Simulation summary

In experiments on MoSe2 (P63/mmc), the formation enthalpy is -234.2 kJ/mol (powder, 298.15 K, fluorine-combustion calorimetry). Calculations on 3R-molybdenum diselenide with LDA (remark: doubtful: it includes the strain energy of another functional's geometry) yield a formation energy from the elements of -0.72 eV/atom. Calculations on CoAg in P4/nmm with PET-OMat-S (machine-learned potential) yield a formation energy from the elements of 0.22 eV/atom. With PET-OMat-S (machine-learned potential), we obtain for Mg3Cd3Te5Se in Cm a formation energy from the elements of -0.70 eV/atom. Calculations on Al₅GaAsP₅ in Cm with r²SCAN (remark: doubtful: it includes the strain energy of another functional's geometry) yield a formation energy from the elements of -0.33 eV/atom. In experiments on FeS (pyrrhotite-α), the formation enthalpy is -100 kJ/mol (298 K). With rev-vdW-DF2, we obtain for FeS in P4/nmm a formation energy from the elements of -0.62 eV/atom. Calculations on Ge₅C₃ in Cm with PBEsol yield a formation energy from the elements of 0.60 eV/atom. With r2SCAN+rVV10, we obtain for Bi₃SbS₂Se₄ in Cm a formation energy from the elements of -0.41 eV/atom. With PET-OMat-S (machine-learned potential), we obtain for CoMn in P6̄m2 a formation energy from the elements of 0.02 eV/atom. When ZrN (Fm-3m) is measured, the formation enthalpy is -87 kcal/mol (298 K). Calculations on zirconium mononitride (ZrN) in P6₃/mmc with r²SCAN (remark: doubtful: it includes the strain energy of another functional's geometry) yield a formation energy from the elements of -1.94 eV/atom. Calculations on Al₂GaP₃ in P3m1 with PBE yield a formation energy from the elements of -0.56 eV/atom. Calculations on Mo₂TaW₃B₂P₂ in Pm with PBE yield a formation energy from the elements of -0.29 eV/atom. Calculations on SnSi₂CGe₂ in P3m1 with PBEsol yield a formation energy from the elements of 0.27 eV/atom. In experiments on SrTiO3 (Pm-3m), the formation enthalpy is -1680.7 kJ/mol (298 K). With r²SCAN, we obtain for antiferrodistortive STO a formation energy from the elements of -3.48 eV/atom. With SevenNet-0 (machine-learned potential), we obtain for SrTi2B2O7 in R32 a formation energy from the elements of -2.69 eV/atom. Calculations on InZn₂LaAs in P4/nmm with MACE-MPA-0 (machine-learned potential) yield a formation energy from the elements of -0.46 eV/atom. Calculations on MoNbTa₂C₃ in Pm with PBE (remark: doubtful: it includes the strain energy of another functional's geometry) yield a formation energy from the elements of -0.46 eV/atom. Experiment gives AlTa (phase not stated) a formation enthalpy of -19.2 kcal/mol (298 K). With PET-OMat-S (machine-learned potential), we obtain for AlTa in P6̄m2 a formation energy from the elements of -0.17 eV/atom. With PET-MAD-S 1.6 (machine-learned potential), we obtain for Zn₅S₄Se in Imm2 a formation energy from the elements of -0.99 eV/atom. In the lab, RhY (Pm-3m) shows a formation enthalpy of -152 kJ/mol (298 K, high temperature calorimetry). With rev-vdW-DF2, we obtain for CsCl-type RhY (remark: doubtful: it includes the strain energy of another functional's geometry) a formation energy from the elements of -0.88 eV/atom. Calculations on Ga2SeS in R3m with PBE+D3(BJ) yield a formation energy from the elements of -0.64 eV/atom. Calculations on SnTiSrBaO₆ in I4̄ with PBE yield a formation energy from the elements of -2.65 eV/atom. When SrMg2 (P63/mmc) is measured, the formation enthalpy is -21.3 kJ/mol, or -0.0737 eV/atom (Laves phase). With MACE-MPA-0 (machine-learned potential), we obtain for C14 SrMg2 in P63/mmc a formation energy from the elements of -0.10 eV/atom. With PET-MAD-S 1.6 (machine-learned potential), we obtain for MoHfP in P6̄2m a formation energy from the elements of -1.04 eV/atom. With r²SCAN, we obtain for Sr4As2O in I4/mmm (remark: doubtful: it includes the strain energy of another functional's geometry) a formation energy from the elements of -1.86 eV/atom. Measurements on CaMgSi2O6 (diopside, C2/c) find a formation enthalpy of -3201.5 kJ/mol (298 K). With PBE+D4, we obtain for calcium magnesium metasilicate (CaMgSi₂O₆) in R3̄ (remark: doubtful: it includes the strain energy of another functional's geometry) a formation energy from the elements of -2.89 eV/atom. Calculations on tungsten phosphide (WP) in I4₁md with PBE yield a formation energy from the elements of -0.37 eV/atom. Calculations on Pb₂GeSi₃C₃Sn₃ in Cm with r²SCAN yield a formation energy from the elements of 0.55 eV/atom. Calculations on a free-standing 2D crystal of BiSnSbSe₄ in R3m (1-layer-thick film) with rVV10 yield a formation energy from the elements of -0.31 eV/atom. With PBE+D3(BJ), we obtain for a free-standing 2D crystal of ZnMg₂Cl₆ in C2/m (1-layer-thick film) a formation energy from the elements of -1.70 eV/atom. With MACE-MPA-0+D3(BJ) (machine-learned potential), we obtain for a free-standing 2D crystal of In₂SeS in Cm (1-layer-thick film) a formation energy from the elements of -0.49 eV/atom. With optB86b-vdW, we obtain for ZnBeO₂ in P3m1 (remark: doubtful: it includes the strain energy of another functional's geometry) a formation energy from the elements of -2.13 eV/atom. With PBE, we obtain for a sheet of 1T-PtSe2 in P-3m1 (1 layer) (remark: doubtful: it includes the strain energy of another functional's geometry) a formation energy from the elements of -0.38 eV/atom.